Simulation summary

We ran PET-OMat-S (machine-learned potential) on FeGaPb (F-43m) (remark: not the ground state) and found that its V/N is 20.7 A^3/atom. We ran DFT (PBEsol) on TaVGe (Fmmm) and found that its wavenumber of the lowest-lying optical phonon at the Brillouin zone centre (negative if imaginary) is 92.39 1/cm, its λ is 0.826 and its electron mean free path at 300 K is 1.756 nm. We ran PBE0 on anatase-type SnO2 and found that its maximum zone-centre vibrational frequency of the computational cell is 770.3 1/cm. We ran SCAN+rVV10 on Cs2MnCl5Br (I4mm) and found that its maximum spin magnetic moment on a single atom is 2.981 Bohr magnetons. We ran SOGGA on MgPt2Ni (C2/m) and found that its V/N is 13.7 A^3/atom. We ran DFT (PBEsol) on ZnSbSe (Pmn21) and found that its computed band gap Eg is 0.00 eV. We ran HSE06 hybrid DFT on MgCdPb2Sb4 (I-4) and found that its formation energy is -0.05 eV atom⁻¹. When Sr2Cu2CdO2Se2 (I4/mmm) is calculated with HSE06 hybrid DFT, the V/N is 18.3 A^3/atom. When Mn3Si (Pm-3n) is calculated with DFT (PBEsol), the V/N is 10.6 A^3/atom. Measurements on Mn3Si (Fm-3m) find a volume of 11.71 Å³/atom (diffraction). When Zr2As2S (I4/mmm) is calculated with r2SCAN meta-GGA, the V/N is 32.6 A^3/atom. When Mg5SSe4 (R3m) is calculated with TASK, the computed minimum vertical band gap is 5.002 eV. We ran DFT (PBEsol) on SrMgZn2Ga2 (P-3m1) and found that its elastic stiffness constant C33 is 77.18 GPa, its elastic stiffness constant C44 is 23.75 GPa, its direction-averaged ωp is 5.048 eV, its free-carrier plasma energy in the ab plane is 5.179 eV, its Drude plasma energy ħω_p along the c axis is 4.773 eV and its directionally averaged resistivity–mean free path product is 15.04 10⁻¹⁶ Ω m². We ran OFR2 on TiNi2In (Fm-3m) and found that its formation energy is -0.38 eV atom⁻¹. When it is measured, the formation enthalpy is -114 kJ/mol (by high-temperature direct reaction calorimetry). When MgWRh2 (P4/mmm) is calculated with TM, the electronic density of states near the Fermi level (within about 0.2 eV) is 0.596 states/eV per atom and the avg. Fermi velocity vF is 5.640 10⁵ m/s. We ran r²SCAN+rVV10 on Ta2WZrSe8 (P3m1) (remark: without LO-TO splitting) and found that its highest optical phonon frequency at Γ is 296 1/cm. When fluorite-type CoSi2 (Fm-3m) (+2% biaxial strain in the (001) plane, other dimensions held) is calculated with AM05, the ρ0λ within the basal plane is 9.230 10⁻¹⁶ Ω m², the ρλ figure of merit for c-axis transport is 9.736 10⁻¹⁶ Ω m², the energy difference ΔE with respect to the unstrained lattice is 12.56 meV per atom and the mean in-plane stress σ∥ (positive = tensile) is 7.834 GPa.